Calculated properties

Q: What does WC give for Si2CGe (space group Pmm2)?
A: The density of states within about 0.2 eV of the Fermi level is 0.152 states/eV per atom and the mean Fermi velocity is 4.994 10⁵ m/s.

Q: What does PBEsol give for CaAgAs (calcium silver arsenide) (space group P63/mmc) (with the lattice vectors of SrAgAs)?
A: The density of states within about 0.2 eV of the Fermi level is 0.027 states/eV per atom.

Q: What does PW91 give for Ni2AuSn (space group Cmcm)?
A: The density of states within about 0.2 eV of the Fermi level is 0.524 states/eV per atom.

Task: estimate the PBE result for NbSiC2 (space group P63mc) (-2.4% uniaxial deformation along [11-20], cell otherwise fixed).
Answer: density of states within about 0.2 eV of the Fermi level 0.439 states/eV per atom, energy relative to the unstrained cell 8.413 meV/atom and uniaxial stress, positive in tension -9.082 GPa

Task: estimate the PBE result for L12 Fe3Pt (space group Pm-3m).
Answer: density of states within about 0.2 eV of the Fermi level 1.076 states/eV per atom, mean Fermi velocity 2.929 10⁵ m/s, spin polarisation near the Fermi level -63.69 % and largest spin moment on one atom 2.693 μB
In the lab, it shows an ordered moment of 2.7 μB (for Fe).

Task: estimate the PBE result for lithium osmate (space group R-3c) (-0.75% (0001) biaxial strain).
Answer: density of states within about 0.2 eV of the Fermi level 0.557 states/eV per atom, energy relative to the unstrained cell 1.167 meV/atom and mean in-plane stress, positive in tension -2.160 GPa

Task: estimate the PBEsol result for Na4Au3 (space group Cmmm) (+1% biaxial strain in the (001) plane, other dimensions held).
Answer: density of states within about 0.2 eV of the Fermi level 0.264 states/eV per atom, energy relative to the unstrained cell 1.107 meV/atom and mean in-plane stress, positive in tension 0.896 GPa

Q: What does PBE give for intermetallic Li2Ag4ZnPb (space group R-3m) (-1.2% (0001) biaxial strain)?
A: The density of states within about 0.2 eV of the Fermi level is 0.279 states/eV per atom, the energy relative to the unstrained cell is 2.003 meV/atom and the mean in-plane stress, positive in tension is -1.451 GPa.

Q: What does MS2 give for Pb2SiC (space group P-6m2)?
A: The density of states within about 0.2 eV of the Fermi level is 0.654 states/eV per atom.

Task: estimate the SCAN result for intermetallic MnFeAl2 (space group P4/mmm).
Answer: density of states within about 0.2 eV of the Fermi level 0.728 states/eV per atom, mean Fermi velocity 3.452 10⁵ m/s, spin polarisation near the Fermi level -30.97 % and largest spin moment on one atom 2.983 μB

Q: What does PBE+U give for TaVSe5 (space group I4mm)?
A: The density of states within about 0.2 eV of the Fermi level is 0.619 states/eV per atom.

Task: estimate the LDA result for intermetallic Mn6SnBi (space group P-6m2) (-1% (11-20) biaxial strain).
Answer: density of states within about 0.2 eV of the Fermi level 0.996 states/eV per atom, spin polarisation near the Fermi level -2.84 % and largest spin moment on one atom 2.127 μB

Task: estimate the PBEsol result for VMoN2 (vanadium molybdenum nitride) (space group P-6m2) (-1% (0001) biaxial strain).
Answer: density of states within about 0.2 eV of the Fermi level 0.492 states/eV per atom, energy relative to the unstrained cell 4.112 meV/atom and mean in-plane stress, positive in tension -7.233 GPa

Q: What does PBEsol give for CSi2 (space group P3m1)?
A: The density of states within about 0.2 eV of the Fermi level is 0.185 states/eV per atom.

Task: estimate the PBEsol result for intermetallic TmFe2In (space group Fm-3m).
Answer: density of states within about 0.2 eV of the Fermi level 2.268 states/eV per atom, mean Fermi velocity 1.504 10⁵ m/s, spin polarisation near the Fermi level -74.71 %, largest spin moment on one atom 2.204 μB, shear modulus (Hill average) 36.69 GPa and Young's modulus (Hill average) 96.89 GPa

Q: What does r2SCAN give for Co2NBr (space group P3m1)?
A: The density of states within about 0.2 eV of the Fermi level is 0.508 states/eV per atom, the mean Fermi velocity is 2.047 10⁵ m/s, the spin polarisation near the Fermi level is 64.31 % and the largest spin moment on one atom is 1.933 μB.

Q: What does WC give for fluorite-type cobalt disilicide (pressurized to 4 GPa)?
A: The density of states within about 0.2 eV of the Fermi level is 0.329 states/eV per atom and the mean Fermi velocity is 7.734 10⁵ m/s.

Q: What does rev-vdW-DF2 give for ZrWC2 (zirconium tungsten carbide) (space group P-6m2) (+1.2% (0001) biaxial strain)?
A: The density of states within about 0.2 eV of the Fermi level is 0.654 states/eV per atom, the mean Fermi velocity is 2.990 10⁵ m/s, the energy relative to the unstrained cell is 6.095 meV/atom and the mean in-plane stress, positive in tension is 6.792 GPa.

Task: estimate the LDA result for CuYTe2 (copper yttrium telluride) (space group P-4m2) (remark: doubtful).
Answer: density of states within about 0.2 eV of the Fermi level 0.047 states/eV per atom

Task: estimate the PBE result for Nb4AlN5 (space group C2/m).
Answer: density of states within about 0.2 eV of the Fermi level 0.343 states/eV per atom

Task: estimate the PBE result for Na2VF6 (space group P-3m1).
Answer: density of states within about 0.2 eV of the Fermi level 0.658 states/eV per atom, spin polarisation near the Fermi level 100 % and largest spin moment on one atom 0.963 μB

Q: What does AM05 give for Bi2TiAlO6 (bismuth titanium aluminum oxide) (space group P4/mmm)?
A: The density of states within about 0.2 eV of the Fermi level is 0.301 states/eV per atom.

Q: What does PBEsol give for ordered HgS0.5Se0.5 (space group R-3m)?
A: The density of states within about 0.2 eV of the Fermi level is 0.443 states/eV per atom, the mean Fermi velocity is 5.913 10⁵ m/s, the shear modulus (Hill average) is 27.10 GPa, the Young's modulus (Hill average) is 73.65 GPa, the elastic constant C33 is 113.8 GPa and the elastic constant C44 is 34.09 GPa.

Task: estimate the r2SCAN+rVV10 result for zirconium nitride (space group P-6m2).
Answer: density of states within about 0.2 eV of the Fermi level 0.751 states/eV per atom

Task: estimate the PW91 result for TiIrO4 (titanium iridium oxide) (space group Cmmm) (+3.6% shear, axes [010] and [100]).
Answer: density of states within about 0.2 eV of the Fermi level 0.384 states/eV per atom, energy relative to the unstrained cell 1.315 meV/atom and shear stress 1.105 GPa

Task: estimate the r2SCAN result for ZrHfInC (zirconium hafnium indium carbide) (space group P-6m2).
Answer: density of states within about 0.2 eV of the Fermi level 0.250 states/eV per atom

Task: estimate the PBE result for dhcp cobalt (space group P63/mmc).
Answer: density of states within about 0.2 eV of the Fermi level 0.893 states/eV per atom, mean Fermi velocity 3.319 10⁵ m/s, spin polarisation near the Fermi level -65.74 % and largest spin moment on one atom 1.666 μB
As measured, Co (phase not stated) has an ordered moment of 1.71 μB (for Co, net of 3d and 4s parts, neutron diffraction).

Task: estimate the PBEsol result for ordered Ni3Ga0.5Al0.5 (space group P4/mmm) (+3% (001) biaxial strain).
Answer: density of states within about 0.2 eV of the Fermi level 0.977 states/eV per atom, spin polarisation near the Fermi level -36.70 %, largest spin moment on one atom 0.243 μB, energy relative to the unstrained cell 11.35 meV/atom and mean in-plane stress, positive in tension 4.994 GPa

Task: estimate the LDA result for L12 ScPt3 (with the lattice vectors of TiPt3).
Answer: density of states within about 0.2 eV of the Fermi level 0.669 states/eV per atom and mean Fermi velocity 3.962 10⁵ m/s

Q: What does vdW-DF-C09 give for CoAlCu2 (space group P4mm)?
A: The density of states within about 0.2 eV of the Fermi level is 0.528 states/eV per atom, the mean Fermi velocity is 3.490 10⁵ m/s, the spin polarisation near the Fermi level is 7.56 % and the largest spin moment on one atom is 0.171 μB.

Q: What does PBE give for ordered Sn0.5Ge0.25Si0.25 (space group Pmm2) (+1.5% biaxial strain parallel to (100), zero out-of-plane strain)?
A: The density of states within about 0.2 eV of the Fermi level is 0.074 states/eV per atom.

Q: What does r2SCAN give for Sr2ScMnO5F (space group Pmmm) (remark: not the ground state; doubtful)?
A: The density of states within about 0.2 eV of the Fermi level is 0.078 states/eV per atom and the spin polarisation near the Fermi level is 23.94 %.